Simulation summary

crystal  symmetry  theory  remark  volume [A^3/atom]  observed
CuAs₂O₄  P4₂/mbc, No. 135  RPBE  it relaxed far from the starting structure  22.9  volume 14.69 Å³/atom (diffraction)
KEuGeS₄  P2₁, No. 4  PBE+D3  -  25.1  volume 25.33 Å³/atom (167 K, diffraction)
tarapacaite (K₂CrO₄)  -  PBE  -  17.6  volume 16.84 Å³/atom (diffraction)
TlPbI₃  Cmcm, No. 63  r2SCAN+D3  -  41.1  volume 40.81 Å³/atom (diffraction)